Simulation summary

Calculations on a sheet of PtZrTiS6 (+0.75% biaxial strain in its plane) with DFT-r2SCAN yield an electron effective mass of 1.10 mₑ. With PET-OMat-S (machine-learned potential), we obtain for c-zirconia (under 6 GPa pressure) a lowest zone-center optical phonon frequency (negative if imaginary) of 252.8 1/cm. With DFT-r2SCAN, we obtain for C5Ge6Si in #8 (under 8 GPa pressure) a near-Fermi-level density of states (DOS, window half-width ≈ 0.4 eV) of 0.167 states/eV per atom. With DFT (LDA), we obtain for BeHg3S7Zn3 in #160 a ρ_calc of 5.995 g/cm3, an average nearest-neighbor distance of 2.300 Å, a lattice constant a of 3.828 Å, a cell parameter along the c axis of 67.52 Å and an average Zn-site bond length (4 nearest neighbors) of 2.316 Å. With DFT-PBEsol, we obtain for chalcopyrite copper gallium diselenide in #122 (+1% [110] uniaxial strain, lateral dimensions fixed) a lowest zone-center optical phonon frequency (negative if imaginary) of 63.86 1/cm. As measured, unstrained InSe (phase not stated) has a density of 5.55 g/cm³. Calculations on monoclinic indium monoselenide (+1.5% [010] uniaxial strain) with PBE+D3(BJ) yield a lattice constant a of 11.88 Å, a b-axis lattice constant of 4.202 Å, a cell parameter along the c axis of 4.446 Å, a ρ_calc of 6.194 g/cm3, an average nearest-neighbor distance of 2.685 Å and a distance from selenium to the closest atom in its first coordination shell of 2.685 Å. As measured, LuPtSn (P-62m) has a = 7.382, c = 3.902 Å (Fe2P type). Calculations on LuPtSn in #189 with DFT-PBE yield a ρ_calc of 12.71 g/cm3, an average nearest-neighbor distance of 2.863 Å, a lattice constant a of 7.467 Å, a cell parameter along the c axis of 3.967 Å and an average Lu-site bond length (11 nearest neighbors) of 3.154 Å. With DFT-HSE06, we obtain for a free-standing 2D crystal of gallium phosphide (GaP) a calculated direct band gap of 3.083 eV. Calculations on Mo2S3Se in P3m1 (+1% uniaxial strain along [1-100]) with GFN1-xTB (tight binding) (remark: doubtful: it relaxed to a cell whose proportions differ from the given one's by over 8%) yield a volume of 19 A^3/atom. Calculations on InGaAl3As5 in R3m with DFT-PBE yield an electron effective mass of 0.05 mₑ. With DFT-PBEsol, we obtain for Sr2HfSnO6 in I4/m (remark: doubtful) an orientationally averaged effective hole mass (harmonic average) of 2.054 mₑ. With DFT-PBE, we obtain for B2Na4O5 in #15 (+2% (100) biaxial strain, out-of-plane dimension fixed) (remark: without LO-TO splitting) a highest optical phonon frequency at Γ of 1314 1/cm. Experimentally, Mg (P63/mmc) has a volume of 23.79 Å³/atom (diffraction). With EAM (force field), we obtain for hcp magnesium a volume of 23 A^3/atom. With DFT-PBE, we obtain for scandium phosphide (ScP) in #225 (lattice parameters set to PrP values) a near-Fermi-level density of states (DOS, window half-width ≈ 0.2 eV) of 0.112 states/eV per atom, a modulus of rigidity (Hill average) of 23.03 GPa, an E_VRH of 51.63 GPa, a C11 of 34.38 GPa, a C12 of 16.84 GPa and a C44 of 42.96 GPa. In the lab, unstrained CsI (Pm-3m) shows a highest zone-centre phonon of 63.7 cm⁻¹ (give or take 1.7). Calculations on cesium iodide (CsI) in #225 (under biaxial strain of +3% in the (111) plane) with DFT-PBEsol (remark: without LO-TO splitting) yield a highest optical phonon frequency at Γ of 60 1/cm. Calculations on AgCu2Sn in #187 with DFT (LDA) yield a near-Fermi-level density of states (DOS, window half-width ≈ 0.2 eV) of 0.417 states/eV per atom and an avg. Fermi velocity v_F of 9.311 10⁵ m/s. Calculations on Ca4GeN4 in #14 (under biaxial strain of -3% in the (010) plane) with DFT-r2SCAN yield an electron effective mass of 0.40 mₑ. With DFT-PBE, we obtain for CHfSiW in #160 a near-Fermi-level density of states (DOS, window half-width ≈ 0.2 eV) of 0.391 states/eV per atom and an avg. Fermi velocity v_F of 3.895 10⁵ m/s. With DFT-PBE, we obtain for Tl6NbAsSe8 in P-43m (-1% biaxial strain in the (001) plane) an orientationally averaged effective hole mass (harmonic average) of 1.001 mₑ, an E_strain of 0.852 meV/atom and a ⟨σ_∥⟩ (tension positive) of -0.386 GPa. Calculations on MgTe3 in #113 (under biaxial strain of -2% in the (001) plane) with DFT-PBEsol yield a lowest zone-center optical phonon frequency (negative if imaginary) of 31.83 1/cm. With DFT-PBEsol, we obtain for Fe2PtRu in #123 (+1.6% [110] uniaxial strain) a magnetic moment of 0.0 Bohr magnetons per atom. With mBJ, we obtain for Ge3N8Si3 in #6 (remark: doubtful) an orientationally averaged effective hole mass (harmonic average) of 1.769 mₑ. With DFT-PBE, we obtain for lead aluminate (PbAl2O4) in #40 an electron effective mass of 0.93 mₑ. Calculations on a free-standing 2D crystal of germanium monosulfide (GeS) (in-plane strain: +1%, biaxial) with MACE-MPA-0 (machine-learned potential) yield an E_strain of 1.180 meV/atom and a mean normal membrane stress (tension positive) of 0.454 N/m.